Computed values

PbTiO3 (lead(II) titanate) (space group Pm-3m, cubic), on the lattice of PbHfO3 by HSE06 → calculated Eg 2.82 eV
Ga3Al3N4As2 (space group Pmm2), +2% uniaxial strain along [010] by MS2 → density of states N(E) averaged over approximately EF ± 0.4 eV 0.091 states/eV per atom
Ag2PbTiO4 (space group P-3m1), at 4 GPa by r2SCAN → net spin moment 0.09 μB/atom
As3CsMnO9 (space group R3, rhombohedral) by r2SCAN → net spin moment 0.00 μB/atom
intermetallic Cu6GaPb (space group Pmm2, orthorhombic), -1% uniaxial strain along [100] by PW91 → density of states N(E) averaged over approximately EF ± 0.2 eV 0.290 states/eV per atom
ordered Sn0.1Si0.9 (space group R3m, rhombohedral) by MACE-MPA-0 (machine-learned potential) → frequency of the lowest Γ-point optical mode (negative values denote imaginary frequencies) 55.46 1/cm
AuCu3-type Sn3Th (space group Pm-3m, cubic) by r2SCAN → atomic volume 26.7 Å3/atom [experimental value: volume = 26.31 Å³/atom (diffraction)]
TiSiO4 (titanium orthosilicate) (space group C2, monoclinic), +2% biaxial strain in the (001) plane, other dimensions held by PBE (remark: doubtful) → hole conductivity effective mass (directional harmonic mean) 1.855 m_0
CuGaSTe (space group I212121, orthorhombic), -0.8% biaxial strain in the (010) plane by PBE+D3(BJ) → strain energy 0.635 meV atom⁻¹, ⟨σ∥⟩ (tension positive) -0.571 GPa
B2 CuZr, +1.6% uniaxial strain along [110] by EAM (force field) → strain energy 2.108 meV atom⁻¹, axial stress under uniaxial loading (tensile positive) 2.470 GPa
HfTa2Fe (space group P4/mmm) by r2SCAN → net spin moment 0.21 μB/atom
CrCsP2Te7 (space group C2, monoclinic), +2% uniaxial strain along [100] by PBE → distance from chromium to the furthest atom in its first coordination sphere 2.762 Å, avg. transverse strain εT -0.716 %
silver palladium iron oxide (AgPd2FeO4) (space group C2/m, monoclinic), -3% biaxial strain in the (001) plane, other dimensions held by CHGNet 0.3.0 (machine-learned potential) → strain energy 21.02 meV atom⁻¹, ⟨σ∥⟩ (tension positive) -8.435 GPa
CdGeN2 (cadmium germanium nitride) (space group P3m1, trigonal), +1% biaxial strain in the (0001) plane by PET-OMat-S (machine-learned potential) → atomic volume 14.2 Å3/atom
TiSi (space group Cmmm), +2% uniaxial strain along [010], other dimensions held by WC → calculated Eg 0.00 eV [experimental value: unstrained TiSi (Pnma): band gap = 0 eV (metallic, no gap)]
rhenium iron arsenide (ReFeAs) (space group P-62m, hexagonal), at 7.5 GPa by MACE-MPA-0 (machine-learned potential) → atomic volume 13.1 Å3/atom
S (elemental sulfur) (space group P3221, trigonal), at 3 GPa by revPBE+D3 → effective mass of electrons 0.89 m_0
ordered Sn0.5Ge0.5Se2, 2D slab by PBEsol → VBM depth below vacuum 5.80 eV
CuInBr4 (space group P3m1) by PBE+D3(BJ) → atomic volume 25.9 Å3/atom
hafnium zirconium niobium nitride (HfZr2Nb2N5) (space group Cm, monoclinic), -1.5% uniaxial strain along [010] by PBEsol → density of states N(E) averaged over approximately EF ± 0.2 eV 0.325 states/eV per atom, axial stress under uniaxial loading (tensile positive) -6.038 GPa
CsCl-type iron monoaluminide by WC → density of states N(E) averaged over approximately EF ± 0.2 eV 1.076 states/eV per atom, average vF 3.202 10⁵ m/s, spin polarisation in the vicinity of the Fermi level -73.05 %, largest single-site spin moment (m_max) 0.740 μ_B [experimental value: ordered moment = 0 μB (for Fe)]
iron niobium selenide (FeNbSe4) (space group P-6m2, hexagonal) by rev-vdW-DF2 → lattice parameter along the a axis 3.392 Å, c-axis length 12.23 Å, ρ_calc 6.329 g/cc, mean NN distance 2.510 Å
MgZnIn4N4F4 (space group F-43m) by SevenNet-0 (machine-learned potential) (remark: without LO-TO splitting) → highest-frequency Γ mode without LO–TO splitting 555 1/cm
cubic potassium tetrahydridoborate (space group F-43m, cubic), +2% uniaxial strain along [110] by WC (remark: doubtful) → effective mass of electrons 0.66 m_0
Fe2CoPd3Ni2 (space group Pmmm), -1.5% biaxial strain in the (100) plane by EAM (force field) → atomic volume 12.7 Å3/atom
tantalum titanium nitride (TaTiN2) (space group P-6, hexagonal), +0.75% biaxial strain in the (0001) plane by PBEsol → atomic volume 10.8 Å3/atom
Ag2CdGeSe4 (space group Fmm2, orthorhombic) by PET-OMat-S (machine-learned potential) → energy relative to the I-4 ordering 7.593 meV atom⁻¹
yttrium gallium aluminum nitride (Y3Ga2Al3N8) (space group Pm, monoclinic), on the lattice of In3Ga2Al3N8 by LDA (remark: doubtful) → hole conductivity effective mass (directional harmonic mean) 2.976 m_0
antiperovskite Ca3OPb by WC (remark: doubtful: it includes the strain energy of another functional's geometry) → enthalpy of formation -1.64 eV atom⁻¹
Mg3SeTe2 (space group Imm2) by PBEsol → Hill shear modulus 12.72 GPa, E_VRH 34.48 GPa
AsBi4IO4 (space group C2/m, monoclinic) by PBEsol+D3(BJ) → atomic volume 19.2 Å3/atom
scandium aluminum nitride (Sc2AlN3) (space group Immm, orthorhombic) by LDA → bulk modulus 233 GPa